First-principles data

| crystal | symmetry | system | lab value | theory | remark | net magnetic moment [μB per atom] |
|---|---|---|---|---|---|---|
| NiSr₂O₄ | I4/mmm, tetragonal | - | - | PBEsol | - | 0.10 |
| Pt₅Fe₄Nb | P4/mmm, tetragonal | - | - | r2SCAN | - | 1.43 |
| Pd₅V | Cmmm, orthorhombic | - | - | PBEsol+SOC | - | 0.14 |
| CoMn₂O₆ | P3̄1m, trigonal | freestanding sheet, 1-layer | - | r²SCAN+D3(BJ) | - | 0.78 |
| Fe₁₃Si₂ | C2/m, monoclinic | (001) surface, slab thickness = 14.0 Å | - | PBEsol | - | 1.90 |
| Ni₄Pd | - | (100)-oriented film, thickness ≈ 7 Å, indexed as {211} in the underlying cubic cell, Pt substituted for the outermost Ni | - | r2SCAN | - | 0.64 |
| Cr2CoGe | F-43m | - | - | LDA (VWN) | doubtful | 0.27 |
| Mn3FeIr12 | Im-3m | - | - | SOGGA | - | 0.51 |
| Co3PtCu3 | R3m | (11-20) surface, 5.1 Å film | - | PBEsol | - | 0.79 |
| USn3 | Pm-3m | (111) surface, 5.2 Å film | - | r2SCAN | not the ground state; doubtful | 0.75 |
| Cu₂AuPd₂ | - | (001)-oriented film, approximately 9 Å in thickness, {110}-oriented in the parent tetragonal frame, nickel in place of the outermost palladium | - | r2SCAN | - | 0.20 |
| RhIr₂Cr | Ama2, orthorhombic | - | - | r²SCAN-L | - | 0.21 |
| Nb₂Cu₃O₈ | P1̄, triclinic | (001) surface, slab thickness = 11.5 Å | - | r2SCAN | not the ground state | 0.23 |
| Mn4Ir2Rh4Pt2AlGa3 | Fmm2 | - | - | WC | - | 1.11 |
| FeIr2Pt | - | (100) film, about 8 Å thick, with Mn for the outermost Fe | - | HSE06 | - | 1.10 |
| FeCoPd2Ni5 | Cm | - | - | rMS-RPBEl | - | 1.00 |
| USbSe | P4/nmm, tetragonal | (100) surface, slab thickness = 4.1 Å | - | PBEsol | - | 0.98 |
| MnFe3Ni2 | P4mm | (110) surface, 4.0 Å film | - | HSE12s | - | 2.67 |
| MnAgSe₂ | R3m, rhombohedral | (112̄0) surface, slab thickness = 3.7 Å | - | r2SCAN | not the ground state | 1.00 |
| Cu₅Ni₄ | I4/mmm, tetragonal | - | - | PBEsol | - | 0.05 |
| VGdO₃ | Pnma, orthorhombic | (100) surface, slab thickness = 11.2 Å | - | HSE06 | not the ground state | 1.80 |
| Pd₈Fe | I4/mmm, tetragonal | (110) surface, slab thickness = 11.6 Å | - | HSE06 | - | 0.73 |
| ilmenite NiTiO3 | R-3 | (11-20) surface, 5.0 Å film | - | r2SCAN | not the ground state | 0.40 |
| NpLi₄O₅ | I4/m, tetragonal | - | - | PBEsol | - | 0.10 |
| MnMoP2 | P63/mmc | - | - | HSE06 | - | 0.64 |
| MoCo₅Si₄ | P4/mmm, tetragonal | - | - | PBEsol | - | 0.23 |
| FeB | Cmcm, orthorhombic | (100) surface, slab thickness = 8.5 Å | - | r2SCAN | - | 0.95 |
| CoPd3 | C2/m | - | CoPd3 (alloy, Fm-3m): saturation moment per atom 0.85 μB (magnetic induction) | LDA | - | 0.69 |
| FeCo4 | I4/m | (101) surface, 7.6 Å film | - | WC | - | 2.04 |
| TiScLa₂O₆ | P2₁/c, monoclinic | - | - | r²SCAN+D3(BJ)-ATM | - | 0.10 |
| SrRuPb2O6 | P21/c | - | - | mBEEF | - | 0.20 |
| Co₂RhMo | P3m1, trigonal | - | - | r²SCAN+rVV10 | - | 0.91 |